| Crystal | Space group | System | measured | Functional | Remark | Result |
|---|---|---|---|---|---|---|
| chalcopyrite-type zinc tin antimonide | - | - | - | r2SCAN0 | - | mean atomic volume 31.1 Å^3/atom |
| CeSi (cerium monosilicide) | Pnma, orthorhombic | - | saturation moment per atom = 0.875 μB (orthorhombic FeB-type, single crystal) | MS2 | in its own antiferromagnetic order | net magnetic moment μ 0.00 Bohr magnetons per atom |
| C15 ScNi₂ | - | - | - | B3LYP | - | net magnetic moment μ 0.00 Bohr magnetons per atom |
| tolbachite (cupric chloride) | - | - | formation enthalpy = -220.1 kJ/mol (298 K) | vdW-DF2 | - | formation energy from the elements -0.77 eV per atom |
| frankdicksonite (barium fluoride) | - | - | zone-centre TO phonon = 184 cm⁻¹ (fluorite, 298 K) | AM05 | - | zone-center TO phonon frequency 168 cm^-1 |
| scheelite-type strontium molybdate | - | - | static permittivity = 9.49 (ceramic, microwave frequency) | HSE06+D3 | - | low-frequency dielectric constant 9.2 |
| γ-Ge3N4 | Fd-3m | - | Ge3N4 (phase not stated): formation enthalpy = -68.2 kJ/mol, or -0.101 eV/atom (298 K) | MS2 | - | formation energy from the elements -0.05 eV per atom |
| B1 potassium fluoride | - | - | shear modulus = 16.7 GPa (NaCl structure, polycrystal, 298 K, Voigt-Reuss-Hill average of single-crystal constants, from single-crystal elastic constants), Young's modulus = 41 GPa, Poisson's ratio = 0.274 (298 K), C11 = 65.6 GPa (NaCl type, single crystal, 298 K), C12 = 14.9 GPa (rock salt, single crystal) | B3LYP | - | G (polycrystalline average) 18.0 GPa; E (polycrystalline average) 45.3 GPa; isotropic Poisson's ratio 0.259; second-order elastic constant C11 64.4 GPa; second-order elastic constant C12 14.8 GPa; second-order elastic constant C13 14.8 GPa |
| Ca2CuO3 | Immm | - | - | r2SCAN+rVV10 | - | bulk modulus 129 GPa |
| VOCl (vanadium(III) oxide chloride) | Pmmn, orthorhombic | r2SCAN+U+rVV10 relaxed structure | band gap = 2.0 eV (orthorhombic layered oxyhalide (FeOCl type), optical absorption) | LC-ωPBE | - | calculated energy gap 8.89 eV |
| spinel cadmium chromite | Fd-3m, cubic | - | - | GGA-PBE | in its own antiferromagnetic order | net magnetic moment μ 0.00 Bohr magnetons per atom |
| beta-ferrous sulphate | - | - | FeSO4 (phase not stated): formation enthalpy = -928.4 kJ/mol (298 K) | GGA-PBEsol | - | formation energy from the elements -1.27 eV per atom |